According to DFT-PBE, the (100) surface of ordered Ge0.5Si0.5O2 (space group P-421m) (slab thickness = 8.7 Å) has a computed band-gap energy of 2.8 eV.

According to HSE06@PBE, the (010) surface of AlBN2 (space group Cm) (slab thickness = 5.3 Å) has a computed band-gap energy of 3.2 eV.

According to DFT-r2SCAN, ordered NiGe0.5Si0.5 (space group Pmc21) has a computed band-gap energy of 0.0 eV.

At the DFT (LDA) level, Sc4SbAs3Se8Te4 (space group R3m) shows a computed band-gap energy of 0.3 eV.

According to DFT-PBEsol, a (010) film of rhodium silicide (thickness of about 9 Å, with substitution of the outermost Rh by Ir) has a computed band-gap energy of 0.0 eV.

At the DFT-PBEsol level, a (100) film of NbWSi4 (t_film ≈ 8 Å, surface ∥ parent {001}_tet, Ge replacing the outermost Si) shows a computed band-gap energy of 0.0 eV.

In experiments on Si (Fd-3m), the band gap is 1.1 eV (bulk). At the HSEsol level, 4H-Si (space group P63/mmc) shows a computed band-gap energy of 1.1 eV.

According to HSE06@PBE, Al5BN6 (space group P-62m) has a computed band-gap energy of 3.3 eV.

When bulk PdCoO2 (delafossite, R-3m) is measured, the band gap is 0 eV (metallic, no gap). At the DFT (LDA) level, the (11-20) surface of delafossite PdCoO2 (slab thickness = 5.6 Å) shows a computed band-gap energy of 0.0 eV.

Experiment gives LiI (Fm-3m) a band gap of 6.1 eV (rock salt, mostly low-temperature values). At the HSE06@PBE level, cubic lithium iodide shows a computed band-gap energy of 5.2 eV.

According to DFT-PBEsol, HfZr3Ge2Si6 (space group C2) has a computed band-gap energy of 0.0 eV.

At the HSE06@PBE level, the (001) surface of Ge (space group P43212) (3.6 Å film, hydrogen-capped) shows a computed band-gap energy of 3.5 eV.

When BaSnO3 (Pm-3m) is measured, the band gap is 3.1 eV (perovskite). According to DFT-HSE06, cubic barium stannate has a computed band-gap energy of 2.7 eV.

As measured, bulk AlSb (zincblende, F-43m) has a band gap of 1.62 eV. At the AM05 level, the (10-10) surface of wurtzite aluminum antimonide (slab thickness = 15.0 Å) shows a computed band-gap energy of 1.0 eV.

According to DFT (LDA), Ca3NSb (space group Pm-3m) has a computed band-gap energy of 0.4 eV.

According to PBE+D3(BJ), a sheet of SnGe3C4 has a computed band-gap energy of 1.9 eV.

According to DFT-PBE, NaGaSSe (space group P3m1) has a computed band-gap energy of 1.0 eV.

At the DFT-PBEsol level, the (11-20) surface of TiW2CN2 (space group P-6m2) (slab thickness = 5.7 Å) shows a computed band-gap energy of 0.0 eV.

At the DFT-PBE level, the (100) surface of PtPdSi (space group I-4m2) (slab thickness = 10.1 Å) shows a computed band-gap energy of 0.0 eV.

At the DFT-PBE level, the (11-20) surface of ordered AlP0.5Sb0.5 (space group R3m) (slab thickness = 18.5 Å) shows a computed band-gap energy of 0.3 eV.

When bulk MgTe (β, wurtzite, P63mc) is measured, the band gap is 3.49 eV (direct). According to DFT-PBE, the (10-10) surface of wurtzite magnesium telluride (space group P63mc) (slab thickness = 16.0 Å) has a computed band-gap energy of 2.4 eV.

According to DFT-PBEsol, ZrGeSi4N8 (space group Pm) has a computed band-gap energy of 2.5 eV.

As measured, ZnS (P63mc) has a band gap of 3.91 eV (2H, 2 K, gap at Gamma). At the revPBE level, wurtzite zinc sulfide shows a computed band-gap energy of 2.2 eV.

According to HSE06+D3(BJ), a (001) film of tin dioxide (thickness of about 8 Å, with substitution of the outermost O by S) has a computed band-gap energy of 1.7 eV.

According to HSE06@PBE, the (11-20) surface of ordered Mg0.5Cd0.5S (space group R-3m) (slab thickness = 15.2 Å) has a computed band-gap energy of 1.8 eV.

At the DFT (LDA) level, the (11-20) surface of MgZnSe2 (space group R3m) (12.2 Å film) shows a computed band-gap energy of 1.9 eV.

According to DFT-PBEsol, Cs3KP2O6F2 (space group Pmn21) has a computed band-gap energy of 4.7 eV.

Experiment gives bulk Ru (hexagonal, P63/mmc) a band gap of 0 eV (a metal, no gap). At the DFT-PBE level, the (111) surface of fcc ruthenium (slab thickness = 13.2 Å) shows a computed band-gap energy of 0.0 eV.

According to optB88-vdW, Ge4SSeTe2 (space group Pmm2) has a computed band-gap energy of 0.3 eV.

According to DFT-r2SCAN, the (110) surface of cubic rubidium selenide (slab thickness = 11.5 Å) has a computed band-gap energy of 2.0 eV.

In experiments on bulk KLaTiO4 (P4/nmm), the band gap is 4.09 eV (powder). According to DFT-PBEsol, the (100) surface of KLaTiO4 (space group P4/nmm) (slab thickness = 7.6 Å) has a computed band-gap energy of 2.9 eV.

At the HSE06@PBE level, Sr3CaZn2N4 (space group Amm2) shows a computed band-gap energy of 1.8 eV.